DFT results

| Crystal | Space group | System | Method | Result | experimental value |
|---|---|---|---|---|---|
| zinc selenide | - | - | SCAN | electron effective mass 0.12 electron masses | electron mass = 0.16 m_e (298 K, density-of-states) |
| ruthenium | - | 3 GPa | DFT (PBE) | density of states within about 0.2 eV of the Fermi level 0.700 states/eV per atom; mean Fermi velocity 7.572 10⁵ m/s | - |
| CaCd | R$\bar{3}$m, #166 | - | DFT (PBEsol) | lattice constant a 5.333 Å; lattice constant c 6.528 Å; density 4.726 g/cm³; mean distance to the nearest neighbour 3.264 Å; mean distance from Cd to its 8 nearest neighbours 3.265 Å | - |
| Cu2O | Pn-3m | +1% biaxial strain in the (001) plane | PET-OMAD-S (machine-learned potential) | volume 12.6 Å³ per atom | unstrained Cu2O (Pn-3m): volume = 12.97 Å³/atom (diffraction) |
| rock-salt lanthanum phosphide | - | - | PET-OMAD-S (machine-learned potential) | bulk modulus 68 GPa | bulk modulus = 67 GPa |
| TaMoN2 | P63/mmc | - | PET-OMat-S (machine-learned potential) | formation energy -0.84 eV per atom | - |
| rosiaite-type lead metaantimonate | - | - | DFT (PBEsol) | lowest optical phonon at the zone centre (negative if imaginary) 76.00 cm⁻¹; mean lattice thermal conductivity at 300 K 5.277 W/(m K); lattice thermal conductivity across the c axis at 300 K 6.725 W/(m K); lattice thermal conductivity along the c axis at 300 K 2.380 W/(m K); mean lattice thermal conductivity at 300 K with a single isotope of each element 5.301 W/(m K) | - |
| aluminum nitride | - | +3% axial strain along [11$\bar{2}$0] at fixed cross-section | mBJ | hole mass (harmonic mean over directions) 0.735 m_e | - |
| AlBN$_{2}$ | P$\bar{4}$m2, #115 | - | DFT (PBEsol) | lattice constant a 2.793 Å; lattice constant c 8.226 Å; density 3.405 g/cm³; mean distance to the nearest neighbour 1.711 Å | - |
| WNbC2 | Imm2 | - | DFT (PBEsol) | phonon-limited resistivity at 300 K 27.3 μΩ cm | - |
| Al4AsP3 | P-43m | - | PET-OMAD-S (machine-learned potential) | shear modulus (Hill average) 40.35 GPa; Young's modulus (Hill average) 103.3 GPa; highest zone-centre vibration of the computed cell 419.4 cm⁻¹; energy of mixing from AlAs and AlP in the F-43m structure 4.045 meV/atom; Poisson's ratio (Hill average) 0.281; Vickers hardness (empirical estimate) 6.093 GPa | - |
| parascandolaite (potassium magnesium fluoride) | - | +2.4% biaxial (001) strain at constant perpendicular cell length | GW (G0W0@PBE) | calculated band gap 11.03 eV | - |